Compound	Space group	Case	Functional	Remark	Result	experiment
tetragonal niobium oxide arsenate (NbAsO5)	P4/n, No. 85	point defect Hf_Nb, 1 in 4	SCAN0	-	calculated width of the largest electronic gap close to E_F 3.179 eV; calculated HOMO-LUMO energy gap ΔE_HL 2.813 eV; net magnetic moment of the simulation cell (spin only) 1 μ_B; largest on-site spin moment 0.744 μ_B	-
orthorhombic Al3ScN4	Amm2, No. 38	-	DD-r2SCANH	-	calculated width of the largest electronic gap close to E_F 4.841 eV; calculated HOMO-LUMO energy gap ΔE_HL 4.841 eV	-
orthorhombic Ga3In5P6Sb2	Fmm2, No. 42	point defect Cu_i (q = 0), 32-atom cell	DFT-r2SCAN	-	calculated width of the largest electronic gap close to E_F 0.540 eV; calculated HOMO-LUMO energy gap ΔE_HL 0.000 eV	-
rhombohedral CaSrPI	R3m, No. 160	point defect Br_I, 25% Br	DD-RSH-CAM	-	calculated width of the largest electronic gap close to E_F 2.754 eV; calculated HOMO-LUMO energy gap ΔE_HL 2.754 eV	-
monoclinic ZnGd2O4	C2/m, No. 12	point defect Li_Zn, 1 in 4	HISS	-	calculated width of the largest electronic gap close to E_F 2.724 eV; calculated HOMO-LUMO energy gap ΔE_HL 2.712 eV; net magnetic moment of the simulation cell (spin only) 55 μ_B; largest on-site spin moment 6.923 μ_B	-
zinc metagermanate ilmenite	-	point defect Be_Zn, 1 in 8	HISS	-	calculated width of the largest electronic gap close to E_F 5.705 eV; calculated HOMO-LUMO energy gap ΔE_HL 5.705 eV	-
orthorhombic Zn3MgO4	Cmcm, No. 63	point defect Cu_Mg, 1 in 4	r2SCAN+D4	-	calculated width of the largest electronic gap close to E_F 0.615 eV; calculated HOMO-LUMO energy gap ΔE_HL 0.615 eV	Mg0.25Zn0.75O (alloy, wurtzite, P63mc): band gap 3.8 eV (film, 300 K, optical absorption)
GaIn7Se5S3	-	point defect Ge_In (site 1 of 7) in a sheet, 1 in 14	DFT-HSE06	-	calculated width of the largest electronic gap close to E_F 1.667 eV; calculated HOMO-LUMO energy gap ΔE_HL 0.000 eV	-
trigonal Ni2SrF6	P-31m, No. 162	point defect Pt_Ni, 1 in 6	DFT-HSE06	-	calculated width of the largest electronic gap close to E_F 3.917 eV; calculated HOMO-LUMO energy gap ΔE_HL 3.917 eV; net magnetic moment of the simulation cell (spin only) 12 μ_B; largest on-site spin moment 1.801 μ_B	-
trigonal Be2LiNaP2	P-3m1, No. 164	point defect Na_Li (q = 0), 54-atom cell	DFT-HSE06	-	calculated width of the largest electronic gap close to E_F 2.272 eV; calculated HOMO-LUMO energy gap ΔE_HL 2.272 eV	-
Mn3Si2Te6	P-31c	-	HISS	not the ground state	calculated width of the largest electronic gap close to E_F 1.240 eV; calculated HOMO-LUMO energy gap ΔE_HL 1.240 eV; largest on-site spin moment 4.739 μ_B	ordered moment 4.2 μB (single crystal, for Mn, 4 K, single-crystal neutron diffraction)
orthorhombic ZnCdS2	Pmm2, No. 25	point defect O_i (q = 0), 24-atom cell	DFT-HSE06	-	calculated width of the largest electronic gap close to E_F 2.253 eV; calculated HOMO-LUMO energy gap ΔE_HL 2.253 eV	-